Computed values

- FeLa3SrN4 (P4/nmm, tetragonal): r2SCAN (remark: the magnetic order is undecided) max. atomic moment 2.54 Bohr magnetons, saturation magnetization 0.00 T, absolute spin polarisation at the Fermi level 0.0 %, energy of the lowest non-ferromagnetic order relative to the ferromagnetic state -3 meV per magnetic atom
- Cr4Ge3F24 (R-3, rhombohedral): r2SCAN+U+rVV10 max. atomic moment 2.40 Bohr magnetons, saturation magnetization 0.20 T, energy of the lowest non-ferromagnetic order relative to the ferromagnetic state -3 meV per magnetic atom
- Hg4CeK (F-43m, cubic): PBE max. atomic moment 1.26 Bohr magnetons, saturation magnetization 0.00 T, absolute spin polarisation at the Fermi level 0.0 %, energy of the lowest non-ferromagnetic order relative to the ferromagnetic state -35 meV per magnetic atom
- NpRh2Si2 (I4/mmm): PBE max. atomic moment 3.54 Bohr magnetons, saturation magnetization 0.00 T, absolute spin polarisation at the Fermi level 0.0 %, energy of the lowest non-ferromagnetic order relative to the ferromagnetic state -20 meV per magnetic atom
- Co2Ba7O10 (I4/mmm, tetragonal): r2SCAN max. atomic moment 2.65 Bohr magnetons, saturation magnetization 0.00 T
- VSrHO2 (P4/mmm, tetragonal): r2SCAN+rVV10 max. atomic moment 1.25 Bohr magnetons, saturation magnetization 0.00 T, energy of the lowest non-ferromagnetic order relative to the ferromagnetic state -154 meV per magnetic atom; vs experiment: ordered moment = 1.56 μB (for V)
- MnAs8Te (Cmc2_1, orthorhombic): r2SCAN max. atomic moment 4.09 Bohr magnetons, saturation magnetization 0.00 T, energy of the lowest non-ferromagnetic order relative to the ferromagnetic state -379 meV per magnetic atom
- orthoferrite samarium ferrite: r2SCAN+U (remark: 4f moments left out) max. atomic moment 3.93 Bohr magnetons, saturation magnetization 0.00 T, energy of the lowest non-ferromagnetic order relative to the ferromagnetic state -218 meV per magnetic atom; vs experiment: saturation magnetisation = 0.008394 T (weak ferromagnetism of canted antiferromagnet)
- GaMnBi2O6 (Pc, monoclinic): r2SCAN+U+rVV10 (remark: the magnetic order is undecided) max. atomic moment 3.31 Bohr magnetons, saturation magnetization 0.36 T, energy of the lowest non-ferromagnetic order relative to the ferromagnetic state 0.0 meV per magnetic atom
- Mn2NiLiO6 (C2/m, monoclinic): r2SCAN max. atomic moment 2.47 Bohr magnetons, saturation magnetization 0.00 T
- CuSO4 (P21/m): r2SCAN max. atomic moment 0.71 Bohr magnetons, saturation magnetization 0.00 T, energy of the lowest non-ferromagnetic order relative to the ferromagnetic state -16 meV per magnetic atom; vs experiment: CuSO4 (CuSO4 type, Pnma): ordered moment = 0.8 μB (for Cu, neutron diffraction)
- TiICl2 (C2/m, monoclinic): r2SCAN+U+rVV10 (remark: the magnetic order is undecided) max. atomic moment 0.84 Bohr magnetons, saturation magnetization 0.10 T
- V5F12 (C2/m, monoclinic): r2SCAN+U (remark: the magnetic order is undecided) max. atomic moment 2.26 Bohr magnetons, saturation magnetization 0.38 T, energy of the lowest non-ferromagnetic order relative to the ferromagnetic state -1 meV per magnetic atom
- Fe3NiAs2 (P4mm): r2SCAN max. atomic moment 2.93 Bohr magnetons, saturation magnetization 0.00 T, absolute spin polarisation at the Fermi level 0.0 %, energy of the lowest non-ferromagnetic order relative to the ferromagnetic state -10.9 meV per magnetic atom
- EuPS3 (P21/c): PBE max. atomic moment 6.82 Bohr magnetons, saturation magnetization 0.69 T, energy of the lowest non-ferromagnetic order relative to the ferromagnetic state 1 meV per magnetic atom
- FeNa2O3 (C2/m, monoclinic): r2SCAN+U max. atomic moment 3.28 Bohr magnetons, saturation magnetization 0.00 T, energy of the lowest non-ferromagnetic order relative to the ferromagnetic state -64 meV per magnetic atom
- Cu4Gd2GeSi3 (P4mm, tetragonal): r2SCAN+rVV10 (remark: the magnetic order is undecided) max. atomic moment 7.07 Bohr magnetons, absolute spin polarisation at the Fermi level 3 %
- Be4MnCr (F-43m, cubic): r2SCAN max. atomic moment 2.69 Bohr magnetons, saturation magnetization 0.17 T, absolute spin polarisation at the Fermi level 46 %
- CrGeO4H (Pm, monoclinic): r2SCAN max. atomic moment 2.36 Bohr magnetons, saturation magnetization 0.00 T, energy of the lowest non-ferromagnetic order relative to the ferromagnetic state -51 meV per magnetic atom
- Cu3Mn3GeAs2 (P-62m, hexagonal): r2SCAN max. atomic moment 4.06 Bohr magnetons, saturation magnetization 0.00 T, absolute spin polarisation at the Fermi level 0.0 %, energy of the lowest non-ferromagnetic order relative to the ferromagnetic state -149.8 meV per magnetic atom
- AlFeBaO4 (Pm, monoclinic): r2SCAN+U max. atomic moment 3.73 Bohr magnetons, saturation magnetization 0.00 T, energy of the lowest non-ferromagnetic order relative to the ferromagnetic state -101 meV per magnetic atom
- NpMn2Ge2 (I4/mmm): PBE max. atomic moment 3.60 Bohr magnetons, saturation magnetization 0.02 T, absolute spin polarisation at the Fermi level 66 %, energy of the lowest non-ferromagnetic order relative to the ferromagnetic state -82 meV per magnetic atom
- dichromium phosphide (P-62m, hexagonal): r2SCAN max. atomic moment 3.06 Bohr magnetons, saturation magnetization 0.28 T, absolute spin polarisation at the Fermi level 57 %
- Pt2Mn3 (I4/mmm, tetragonal): PBE max. atomic moment 3.61 Bohr magnetons, saturation magnetization 0.00 T, absolute spin polarisation at the Fermi level 0.0 %, energy of the lowest non-ferromagnetic order relative to the ferromagnetic state -279 meV per magnetic atom